Simulation summary

crystal, symmetry, experiment, functional, formation energy [eV/atom]
Hf3Ni2CuGa3, P-62m, -, r2SCAN meta-GGA, -0.6
AgTaS2, P63/mmc, -, r2SCAN+rVV10, -0.9
LuTa2B4, Immm, -, GGA-PBE, -0.7
LiGdPb6, P63/mmc, -, r2SCAN meta-GGA, -0.3
cesium magnesium tribromide, P63/mmc, -, r2SCAN+rVV10, -1.9
VCo5Pt2, Pmmm, -, r2SCAN meta-GGA, -0.2
Na2AgAuS2, C2/c, -, GGA-PBEsol, -0.6
LiBi3O4I2, Cmcm, -, r2SCAN+D4, -1.4
phosphorus oxynitride, R32, "PON (alloy, I-42d): formation enthalpy -371.7 kJ/mol (298 K, high-temperature solution calorimetry in sodium molybdate melt)", r2SCAN meta-GGA, -1.2
LiNbN2, P-3m1, -, r2SCAN meta-GGA, -0.9
Sc2Zr3Os4Cl2, P-4m2, -, GGA-PBE, -0.8
Rb3GdF6, P-3m1, -, r2SCAN meta-GGA, -3.5